Stillinger-Weber (force field) run on trigonal Hg₆S₅Se (space group P3m1) finished: Hill-averaged shear modulus GH = 23.18 GPa, Hill-averaged Young's modulus = 62.18 GPa, C11 = 98.20 GPa, C12 = 51.55 GPa, C13 = 46.56 GPa, C33 = 102.6 GPa
PBEsol+D3(BJ) run on zinc-blende CuBr (remark: doubtful) finished: Hill-averaged shear modulus GH = 10.68 GPa, Hill-averaged Young's modulus = 30.42 GPa, C11 = 74.44 GPa, C12 = 63.03 GPa, C44 = 16.23 GPa, VRH Poisson's ratio = 0.424 [experimental value: C11 = 43.5 GPa, C12 = 34.9 GPa, C44 = 14.7 GPa]
MACE-MPA-0 (machine-learned potential) run on ScInAl2N4 (space group Pm) finished: Hill-averaged shear modulus GH = 68.63 GPa, Hill-averaged Young's modulus = 178.2 GPa, VRH Poisson's ratio = 0.298, longitudinal wave velocity of the polycrystalline aggregate = 7.374 km s⁻¹, shear sound speed (polycrystalline) = 3.952 km s⁻¹, Debye temperature derived from elastic moduli = 562.6 K
PET-OMat-S (machine-learned potential) run on rhombohedral MgZn₄Se₃Te₂ (space group R3m) finished: Hill-averaged shear modulus GH = 20.60 GPa, Hill-averaged Young's modulus = 53.91 GPa, C11 = 80.40 GPa, C12 = 32.52 GPa, C13 = 27.84 GPa, C33 = 84.74 GPa
MACE-MPA-0 (machine-learned potential) run on B2 ZrRu (space group Pm-3m) finished: Hill-averaged shear modulus GH = 73.69 GPa, Hill-averaged Young's modulus = 195.9 GPa, C11 = 334.7 GPa, C12 = 118.9 GPa, C44 = 56.85 GPa
CHGNet 0.3.0 (machine-learned potential) run on rhombohedral potassium rubidium cobalt oxide KRbCo₂O₃ (space group R-3m) (remark: not the ground state) finished: Hill-averaged shear modulus GH = 8.23 GPa, Hill-averaged Young's modulus = 21.95 GPa, C11 = 88.01 GPa, C12 = 55.89 GPa, C13 = -1.05 GPa, C33 = 13.32 GPa
PET-OMat-S (machine-learned potential) run on orthorhombic Cr₂MnPt₃Ni₂ intermetallic (space group Cmmm) (remark: not the ground state) finished: Hill-averaged shear modulus GH = 94.61 GPa, Hill-averaged Young's modulus = 235.3 GPa, VRH Poisson's ratio = 0.244, longitudinal wave velocity of the polycrystalline aggregate = 4.586 km s⁻¹, shear sound speed (polycrystalline) = 2.670 km s⁻¹, Debye temperature derived from elastic moduli = 370.6 K
DFT-PBE run on trigonal ordered In₀.₅Al₀.₅Sb (space group P3m1) finished: Hill-averaged shear modulus GH = 23.39 GPa, Hill-averaged Young's modulus = 59.05 GPa, C11 = 75.28 GPa, C12 = 27.95 GPa, C13 = 19.54 GPa
PET-OMat-S (machine-learned potential) run on rock-salt CrN (space group Fm-3m) (remark: not the ground state) finished: Hill-averaged shear modulus GH = 136.0 GPa, Hill-averaged Young's modulus = 332.9 GPa, C11 = 453.1 GPa, C12 = 74.52 GPa, C44 = 108.8 GPa, VRH Poisson's ratio = 0.224 [experimental value: Young's modulus = 400 GPa (B1-NaCl); CrN (Fm-3m): C11 = 540 GPa (film, X-ray diffraction strain analysis of a polycrystalline coating), Poisson's ratio = 0.22 (film)]
EAM (force field) run on orthorhombic FeNi₂ intermetallic (space group Cmcm) finished: Hill-averaged shear modulus GH = 129.4 GPa, Hill-averaged Young's modulus = 331.8 GPa, highest zone-center phonon frequency of the computed cell = 448.2 1/cm, energy relative to the I4/mmm ordering = 19.83 meV per atom
Stillinger-Weber (force field) run on tetragonal ordered HgSe₀.₈Te₀.₂ (space group I-4m2) finished: Hill-averaged shear modulus GH = 17.22 GPa, Hill-averaged Young's modulus = 46.23 GPa, C11 = 72.12 GPa, C12 = 32.70 GPa, C13 = 40.79 GPa, C33 = 67.12 GPa
SevenNet-l3i5 (machine-learned potential) run on ZnSc2O4 (space group Fd-3m) finished: Hill-averaged shear modulus GH = 67.59 GPa, Hill-averaged Young's modulus = 175.4 GPa, C11 = 214.4 GPa, C12 = 109.1 GPa, C44 = 79.86 GPa, VRH Poisson's ratio = 0.297
PET-MAD-S 1.6 (machine-learned potential) run on SnGeSi4N8 (space group R3m) finished: Hill-averaged shear modulus GH = 209.2 GPa, Hill-averaged Young's modulus = 494.9 GPa, C11 = 564.1 GPa, C12 = 125.0 GPa, C13 = 88.82 GPa, C33 = 609.1 GPa
DFT-PBEsol run on trigonal Hg₃SeTe₂ (space group P3m1) (remark: doubtful) finished: Hill-averaged shear modulus GH = 12.70 GPa, Hill-averaged Young's modulus = 34.78 GPa, C11 = 64.91 GPa, C12 = 37.53 GPa, C13 = 30.33 GPa, C33 = 73.02 GPa
SevenNet-0 (machine-learned potential) run on monoclinic ordered Zr₀.₅Hf₀.₅Si₂ (space group C2/m) finished: Hill-averaged shear modulus GH = 60.16 GPa, Hill-averaged Young's modulus = 158.7 GPa, VRH Poisson's ratio = 0.319, longitudinal wave velocity of the polycrystalline aggregate = 5.973 km s⁻¹, shear sound speed (polycrystalline) = 3.077 km s⁻¹, Debye temperature derived from elastic moduli = 401.8 K
MACE-MPA-0 (machine-learned potential) run on Au3TaS2Te2 (space group Cmm2) finished: Hill-averaged shear modulus GH = 9.65 GPa, Hill-averaged Young's modulus = 24.91 GPa, VRH Poisson's ratio = 0.291, longitudinal wave velocity of the polycrystalline aggregate = 2.027 km s⁻¹, shear sound speed (polycrystalline) = 1.101 km s⁻¹, Debye temperature derived from elastic moduli = 119.8 K